Simulation summary

With r²SCAN+D3(BJ), we obtain for α′-InAg3 [Pm-3m, cubic] (remark: doubtful) a N(E) within ~0.2 eV of EF of 0.284 states/eV per atom.
Calculations on BInN2 [I-42d] with DFT (PBEsol) yield an electron effective mass m* of 0.33 m_0.
With DFT (PBEsol), we obtain for LuAuGe [P63mc] (remark: doubtful) a N(E) within ~0.2 eV of EF of 0.148 states/eV per atom.
With DFT (PBEsol), we obtain for WSiC2 [P-4m2] a basal-plane ρλ of 7.039 10⁻¹⁶ Ω m² and a bulk resistivity × MFP, c direction of 8.434 10⁻¹⁶ Ω m².
With DFT (PBEsol), we obtain for rock-salt barium oxide (external pressure of 6 GPa) a Hill-averaged Poisson ratio of 0.326, a polycrystalline longitudinal sound velocity of 4.929 km s⁻¹, a polycrystalline transverse sound velocity of 2.504 km s⁻¹ and a Debye temperature ΘD from the average sound velocity of 311.2 K. Experimentally, BaO (rock salt, Fm-3m) at ambient pressure has a Poisson's ratio of 0.287 (296 K, adiabatic, Hill average of single-crystal constants, ultrasonic pulse), a longitudinal speed of sound of 4.523 km/s (298 K, adiabatic, Hill average of single-crystal constants, ultrasonic pulse), a transverse speed of sound of 2.436 km/s (single crystal, 298 K, Hill average from single-crystal constants, ultrasonic pulse) and a Debye temperature of 297 K (296 K, from elastic constants, Hill average of single-crystal constants).
Calculations on antifluorite beryllium carbide with GW (G₀W₀@PBE) yield a calculated smallest direct gap of 5.282 eV.
With rev-vdW-DF2, we obtain for boron nitride [P-6m2, hexagonal] (under biaxial strain of -3% in the (0001) plane) a unit cell dimension a of 2.437 Å, a D_calc of 2.462 g/cm³, an average nearest-neighbor distance of 1.407 Å, a shortest B–X distance (X in the first shell) of 1.407 Å, a largest B–ligand distance in the first coordination shell of 1.407 Å and a lattice strain perpendicular to the (0001) planes of -0.108 %. As measured, unstrained BN (phase not stated) has a density of 2.27 g/cm³ (theoretical density). As measured, unstrained BN (α-BN, graphite type, P-6m2) has a = 2.504, c = 6.674 Å.
Calculations on SnCuLi2 [F-43m, cubic] with rVV10 yield a heat of formation of -0.31 eV atom⁻¹.
Calculations on Mo2TaN3 [P-62m, hexagonal] with WC yield a heat of formation of -1.01 eV atom⁻¹.
With DFT (PBEsol), we obtain for delta′-LiAl3 [Pm-3m] (remark: without LO-TO splitting) a top zone-centre optical mode of 368 1/cm.
With DFT (PBEsol), we obtain for tetragonal lead titanate [P4mm, tetragonal] a lowest optical phonon frequency at Γ (imaginary shown as negative) of 91.50 1/cm, an orientation-averaged phonon thermal conductivity at 300 K of 4.728 W/m·K, a 300 K lattice thermal conductivity (LTC) transverse to the c axis of 5.549 W/m·K, a c-axis component of the lattice thermal conductivity tensor at 300 K of 3.087 W/m·K and an average lattice thermal conductivity of the isotopically pure crystal at 300 K of 4.738 W/m·K. When PbTiO3 (P4mm) is measured, the thermal conductivity is 2 W/(m K) (single crystal) and the thermal conductivity is 5.03 W/(m K) (300 K).
With DFT-LDA, we obtain for niobium [Im-3m, cubic] (under biaxial strain of +0.75% in the (001) plane) an average volume per atom of 17.4 Å^3/atom. Experimentally, unstrained Nb (Im-3m) has a volume of 18.07 Å³/atom (diffraction).
Calculations on beta-cristobalite-type germanium dioxide [I-42d, tetragonal] with DFT (PBEsol) (remark: doubtful) yield a direction-averaged hole mass mh (harmonic mean) of 2.814 m_0.
With r2SCAN meta-GGA, we obtain for KO3Br [R3m, rhombohedral] (under biaxial strain of +2.4% in the (0001) plane) (remark: doubtful) a c of 7.958 Å. When unstrained KO3Br (KO3Br type, R3m) is measured, a = 6.015, c = 8.142 Å.
Calculations on L10 AuPd with DFT-LDA yield a C33 of 230.5 GPa, a C44 of 91.75 GPa, a directionally averaged bare plasma frequency of 6.620 eV, an ωp (basal plane) of 6.791 eV, a c-axis Drude plasma frequency of 6.266 eV and a (ρλ)_avg over directions of 8.919 10⁻¹⁶ Ω m².
Calculations on ordered LiZnAs0.5P0.5 [P-4m2, tetragonal] with DFT (PBEsol) yield a K0 of 65 GPa.
Calculations on ordered InP0.75Sb0.25 [P-43m, cubic] with DFT-LDA yield an average volume per atom of 26.7 Å^3/atom.
Calculations on CsCl-type ruthenium aluminide with optB88-vdW yield an average volume per atom of 13.5 Å^3/atom. Experimentally, it has a volume of 13.39 Å³/atom (diffraction).
With PBE0, we obtain for w-aluminum nitride a calculated smallest direct gap of 6.274 eV. When it is measured, the band gap is 6.28 eV (hexagonal, 0 K).
Calculations on inverse perovskite InSc3N with AM05 yield an average volume per atom of 17.4 Å^3/atom. Measurements on InSc3N (Pm-3m) find a volume of 17.60 Å³/atom (diffraction).
Calculations on AlRhRuNb [P4mm, tetragonal] with PET-OMat-S (machine-learned potential) yield a C44 of 89.92 GPa, a Hill-averaged Poisson ratio of 0.343, a polycrystalline longitudinal sound velocity of 5.781 km s⁻¹, a polycrystalline transverse sound velocity of 2.829 km s⁻¹ and a Debye temperature ΘD from the average sound velocity of 384.6 K.
Calculations on Ag [Fm-3m] with AM05 yield a N(E) within ~0.2 eV of EF of 0.257 states/eV per atom, a Fermi-surface average of vF of 14.50 10⁵ m/s, a directionally averaged bare plasma frequency of 9.300 eV and a (ρλ)_avg over directions of 8.377 10⁻¹⁶ Ω m². In the lab, it shows a plasma energy of 9.1 eV (300 K, infrared Drude fit).
With DFT (PBEsol), we obtain for K2CdCl4 [I4/mmm] an isotropic shear modulus μ (Hill approximation) of 9.09 GPa, an isotropic Young's modulus in the Voigt–Reuss–Hill (VRH) scheme of 24.15 GPa, a C11 of 45.30 GPa, a C12 of 9.02 GPa and a C13 of 14.77 GPa.
Calculations on rock-salt yttrium monosulfide (under biaxial strain of -0.8% in the (001) plane) with rev-vdW-DF2 yield a N(E) within ~0.2 eV of EF of 0.438 states/eV per atom, a Fermi-surface average of vF of 8.970 10⁵ m/s, an elastic strain energy of 2.287 meV per atom and an average in-plane stress (σxx + σyy)/2 (tensile > 0) of -2.279 GPa.
With DFT-LDA, we obtain for VZrC [R3m, rhombohedral] (lattice parameters set to ZrTiC values) a N(E) within ~0.2 eV of EF of 0.907 states/eV per atom and a Fermi-surface average of vF of 2.748 10⁵ m/s.
Calculations on B2NAs [P-4m2, tetragonal] with r²SCAN+rVV10 yield an average volume per atom of 9.5 Å^3/atom.
Calculations on Ag2RhIr [P3m1, trigonal] with r2SCAN meta-GGA yield an average volume per atom of 15.5 Å^3/atom.
With WC, we obtain for RuIr [P-6m2] (remark: doubtful) a Fermi-surface average of vF of 5.564 10⁵ m/s.
With DFT (PBE), we obtain for zinc-blende ZnS (under biaxial strain of -2% in the (001) plane) an average volume per atom of 19.9 Å^3/atom. In the lab, unstrained ZnS (F-43m) shows a volume of 19.78 Å³/atom (diffraction).
With DFT (PBEsol), we obtain for magnesite (MgCO3) [R-3c] (-0.5% biaxial strain in the (0001) plane) a calculated bandgap energy of 4.94 eV.
Calculations on cristobalite-type BAsO4 [I-4] (+1.5% biaxial strain in the (001) plane) with r2SCAN meta-GGA yield an average volume per atom of 11.7 Å^3/atom. As measured, unstrained BAsO4 (I-4) has a volume of 11.26 Å³/atom (diffraction).
With DFT-LDA, we obtain for lithium zirconium nitride [P-3m1, trigonal] a direction-averaged hole mass mh (harmonic mean) of 0.498 m_0.